Calculated properties

Q: What does r²SCAN+rVV10 give for PdI3Cl (space group Cc)?
A: The ΔE_f is -0.22 eV per atom.

Task: estimate the PBE+U result for CsNiO2 (space group Cmce).
Answer: ΔE_f -1.07 eV per atom

Q: What does r2SCAN give for CsTi4Hg4 (space group Cmmm)?
A: The bulk modulus B_0 is 38 GPa.

Task: estimate the optB86b-vdW result for GeAs (space group R3m).
Answer: ΔE_f -0.01 eV per atom

Q: What does r2SCAN give for ordered BaW0.5Mo0.5O3 (space group Fm-3m)?
A: The net spin moment is 0.20 μB per atom.

Task: estimate the r2SCAN result for La3BN4 (space group Pnma).
Answer: net spin moment 0.00 μB per atom

Q: What does PBE give for NpPd2Cd3 (space group P6/mmm)?
A: The largest atomic magnetic moment is 4.04 μB, the spontaneous magnetization is 0.44 T, the absolute value of the spin polarization at E_F is 41 % and the energy by which FM order is favored over the best competing order is 28 meV per magnetic atom.

Task: estimate the HSE06 result for Bi4Th3O8S4 (space group I4/mmm).
Answer: calculated band-gap energy 1.30 eV

Task: estimate the r²SCANh result for anatase TiO2 (space group I41/amd).
Answer: calculated band-gap energy 3.40 eV
Experimentally, it has a band gap of 3.2 eV (anatase).

Q: What does r2SCAN give for AgAuIn6Bi2 (space group P4mm)?
A: The net spin moment is 0.00 μB per atom.

Task: estimate the r2SCAN result for LaMn2TaO6 (space group P42/n).
Answer: atomic volume 12.3 Å3/atom

Q: What does HSE06 give for Na2Al2O(BO3)2 (space group P312)?
A: The calculated band-gap energy is 6.12 eV.

Q: What does r2SCAN give for CsTlCd2Br6 (space group P1) (NM calculation)?
A: The ΔE_f is -1.25 eV per atom.

Q: What does diffusion Monte Carlo on cohesion (with LDA's fixed nodes, against r²SCAN+rVV10) give for KClF4 (space group I4/mcm)?
A: The DMC correction to E_coh is -0.28 eV per atom.

Q: What does r2SCAN give for Ti2ReIr (space group Fm-3m)?
A: The net spin moment is 0.00 μB per atom.

Task: estimate the r2SCAN result for NbNiGa (space group Cmcm).
Answer: volumetric mass density 8.80 g/cc, atomisation energy per atom 5.06 eV per atom and total DOS at the Fermi energy 0.635 per eV per atom

Task: estimate the r2SCAN result for NdRhSb (space group P-62m).
Answer: ΔE_f -1.02 eV per atom

Task: estimate the r2SCAN result for Ag2RaGeS4 (space group I-42m).
Answer: atomic volume 24.5 Å3/atom

Task: estimate the r2SCAN result for NaMnF3 (space group P1).
Answer: volumetric mass density 3.41 g/cc and atomisation energy per atom 4.30 eV per atom
In experiments on NaMnF3 (Pnma), the density is 3.492 g/cm³ (X-ray density).

Q: What does r²SCAN+U give for LiMo2O4 (space group P-1)?
A: The volumetric mass density is 5.83 g/cc and the decomposition energy (negative if stable) is 51 meV/atom.

Task: estimate the r2SCAN result for Lu6Ni9Zn14 (space group Fm-3m).
Answer: atomic volume 14.8 Å3/atom

Q: What does r2SCAN give for NaLiSi3O7 (space group Cc)?
A: The ΔE_f is -2.83 eV per atom.

Task: estimate the r2SCAN result for Sr2PtIrO5 (space group P4/mmm).
Answer: volumetric mass density 8.69 g/cc, decomposition energy (negative if stable) 180 meV/atom, atomisation energy per atom 5.09 eV per atom and total DOS at the Fermi energy 0.38 per eV per atom

Q: What does r²SCAN+rVV10 give for Sr2Zn2SnN4 (space group R-3m)?
A: The bulk modulus B_0 is 136 GPa.